First-principles data

We ran DFT-PBEsol on trigonal Nb<sub>3</sub>MoAl<sub>2</sub>C<sub>2</sub> (P3m1, No. 156) and found that its C33 is 303.7 GPa, its C44 is 151.3 GPa, its polycrystalline Poisson's ratio ν (Hill average) is 0.231, its longitudinal wave velocity of the polycrystalline aggregate is 7.227 km/s, its shear sound speed (polycrystalline) is 4.274 km/s and its Debye characteristic temperature from elastic data is 584.9 K.

When cubic ScPdCuSn (F-43m, No. 216) is calculated with DFT (LDA), the N(E) within ~0.2 eV of E<sub>F</sub> is 0.352 states/eV per atom, the mean Fermi velocity ⟨v<sub>F</sub>⟩ is 5.400 10⁵ m/s, the G<sub>VRH</sub> is 36.83 GPa, the Hill-averaged Young's modulus is 101.7 GPa, the C11 is 157.1 GPa and the C12 is 134.2 GPa.

We ran LAK on tetragonal MnPdCuGe<sub>2</sub> (I-4m2, No. 119) and found that its N(E) within ~0.2 eV of E<sub>F</sub> is 0.307 states/eV per atom, its spin polarisation in the vicinity of the Fermi level is 6.15 % and its largest on-site spin moment is 4.152 μB.

We ran PET-MAD-S 1.6 (machine-learned potential) on SrCuGaN (P4/nmm) and found that its average volume per atom is 17.2 Å³ per atom.

We ran PET-OMAD-S (machine-learned potential) on AuGaS2 (Cc) and found that its G<sub>VRH</sub> is 18.02 GPa, its Hill-averaged Young's modulus is 45.57 GPa, its polycrystalline Poisson's ratio ν (Hill average) is 0.264, its longitudinal wave velocity of the polycrystalline aggregate is 2.928 km/s, its shear sound speed (polycrystalline) is 1.657 km/s and its Debye characteristic temperature from elastic data is 199.1 K.

When hexagonal Sc<sub>3</sub>Pd<sub>2</sub>Mg<sub>3</sub>Si (P-62m, No. 189) is calculated with DFT-HSE06 (remark: doubtful), the N(E) within ~0.2 eV of E<sub>F</sub> is 0.475 states/eV per atom.

Experimentally, unstrained Ta3Sn (Pm-3n) has a volume of 18.36 Å³/atom (diffraction). When A15 Ta<sub>3</sub>Sn (-1.2% equibiaxial strain in (001)) is calculated with optB88-vdW, the average volume per atom is 18.6 Å³ per atom.

We ran DFT-r2SCAN on Cu3AsSe3S (R3m) (at 4 GPa) and found that its N(E) within ~0.2 eV of E<sub>F</sub> is 0.294 states/eV per atom.

We ran DFT-r2SCAN on cubic NaLaAuP (F-43m, No. 216) and found that its direction-averaged hole mass m<sub>h</sub> (harmonic mean) is 0.494 m_0.

We ran DFT-HSE06 on Ba2PtSe (P4/mmm) and found that its calculated minimum direct band gap is 1.683 eV and its direction-averaged hole mass m<sub>h</sub> (harmonic mean) is 0.309 m_0.

We ran DFT-PBEsol on hexagonal Co<sub>3</sub>Si (P6<sub>3</sub>/mmc, No. 194) (-1.2% axial strain in the [0001] direction) and found that its N(E) within ~0.2 eV of E<sub>F</sub> is 1.116 states/eV per atom, its strain energy is 2.116 meV atom⁻¹ and its uniaxial stress (+ tensile, − compressive) is -5.554 GPa.

When tetragonal TaPd<sub>6</sub>Al (P4/mmm, No. 123) is calculated with r2SCAN+D3(BJ), the average volume per atom is 14.6 Å³ per atom.

We ran DFT-r2SCAN on monoclinic HfTi<sub>3</sub>Ru<sub>2</sub>Pt<sub>2</sub>Sb<sub>4</sub> (C2, No. 5) and found that its E<sub>f</sub> is -0.87 eV per atom.

When Au2AgGa (P4/mmm) is calculated with DFT-PBEsol, the N(E) within ~0.2 eV of E<sub>F</sub> is 0.370 states/eV per atom, the mean Fermi velocity ⟨v<sub>F</sub>⟩ is 9.384 10⁵ m/s, the isotropically averaged Drude plasma energy is 8.280 eV, the in-plane Drude plasma frequency is 8.610 eV, the c-axis Drude plasma frequency is 7.577 eV and the ρ × λ (directional average) is 8.300 10⁻¹⁶ Ω m².

We ran DFT-r2SCAN on tetragonal LaRhP (I4<sub>1</sub>md, No. 109) (-2.4% axial strain along [110] at fixed cross-section) (remark: without LO-TO splitting) and found that its top zone-centre optical mode is 333 cm⁻¹.

When unstrained NiTiO3 (R-3) is measured, the ordered moment is 2.3 μB (for Ni, neutron diffraction). When ilmenite-type NiTiO<sub>3</sub> (-0.5% axial strain in the [0001] direction) is calculated with B3LYP (remark: not the ground state), the largest on-site spin moment is 1.711 μB, the strain energy is 0.196 meV atom⁻¹ and the uniaxial stress (+ tensile, − compressive) is -1.191 GPa.

When RbK2LaCl6 (#146) is calculated with DFT-PBEsol, the E<sub>f</sub> is -2.19 eV per atom.

When PdAuNiIn (Pmmm) is calculated with DFT-r2SCAN, the average volume per atom is 15.6 Å³ per atom.

We ran DFT-PBEsol on CdZn3Hg2S5Se (Cm) and found that its m<sub>e</sub>* is 0.07 m_0.

We ran DFT-r2SCAN on TiV2Ru (F-43m) (at 3 GPa) and found that its average volume per atom is 13.6 Å³ per atom.

When Zn3TeN4 (I-42m) is calculated with DFT-PBEsol, the lowest ω<sub>opt</sub>(Γ) (< 0 if imaginary) is 139.8 cm⁻¹.

When orthorhombic Hf<sub>2</sub>ZrN (Cmmm, No. 65) (+1.2% axial strain in the [010] direction) is calculated with DFT-r2SCAN, the average volume per atom is 17.8 Å³ per atom.

When tetragonal RuSn<sub>2</sub> (I4/mcm, No. 140) is calculated with PET-OMAD-S (machine-learned potential) (remark: without LO-TO splitting), the top zone-centre optical mode is 234 cm⁻¹.

We ran DFT-r2SCAN on Li5Br4F (R-3m) and found that its lowest ω<sub>opt</sub>(Γ) (< 0 if imaginary) is -178.6 cm⁻¹.